Benchmark for alpha-Mg3Sb2

Longitudinal speed of sound. Calculations give 4.223 km/s with r²SCAN, 4.3 km/s with r2SCAN+rVV10, 4.375 km/s with BLYP+D3(BJ), 4.332 km/s with r2SCAN+D3(BJ), 3.927 km/s with SevenNet-0 (machine-learned potential), 3.939 km/s with PET-OMat-S (machine-learned potential), 4.019 km/s with LAK, 4.111 km/s with PBEsol+SOC, 4.178 km/s with GGA-PBEsol, 4.019 km/s with SevenNet-l3i5+D3(BJ) (machine-learned potential), 4.265 km/s with LDA, 4.049 km/s with GGA-PBE, 4.165 km/s with PET-OMAD-S (machine-learned potential) and 4.223 km/s with PET-OMat-S+D3(BJ) (machine-learned potential). In the lab it is 3.79 km/s and 3.794 km/s (polycrystal, resonant ultrasound spectroscopy).

Lattice constant a. Calculations give 4.633 Å with revPBE, 4.558 Å with MS2, 4.597 Å with GGA-PBE, 4.5 Å with LDA, 4.568 Å with r²SCAN, 4.556 Å with r2SCAN0, 4.563 Å with vdW-DF-cx, 4.551 Å with r2SCAN+D4, 4.565 Å with optB86b-vdW, 4.568 Å with HSE, 4.543 Å with r2SCAN-L, 4.611 Å with LAK, 4.567 Å with PBE0 and 4.555 Å with GGA-PBEsol. In the lab it is 4.54 Å (trigonal).

Transverse speed of sound. Calculations give 2.107 km/s with PBEsol+SOC, 1.875 km/s with SevenNet-l3i5+D3(BJ) (machine-learned potential), 2.183 km/s with r²SCAN, 2.175 km/s with GGA-PBEsol, 2.054 km/s with GGA-PBE, 2.228 km/s with LDA, 1.962 km/s with SevenNet-0 (machine-learned potential), 2.28 km/s with r2SCAN+D3(BJ), 1.913 km/s with PET-OMat-S (machine-learned potential), 2.26 km/s with r2SCAN+rVV10, 2.169 km/s with PET-OMAD-S (machine-learned potential), 2.365 km/s with BLYP+D3(BJ), 2.152 km/s with PET-OMat-S+D3(BJ) (machine-learned potential) and 1.966 km/s with LAK. In the lab it is 1.98 km/s and 1.984 km/s (polycrystal, resonant ultrasound spectroscopy).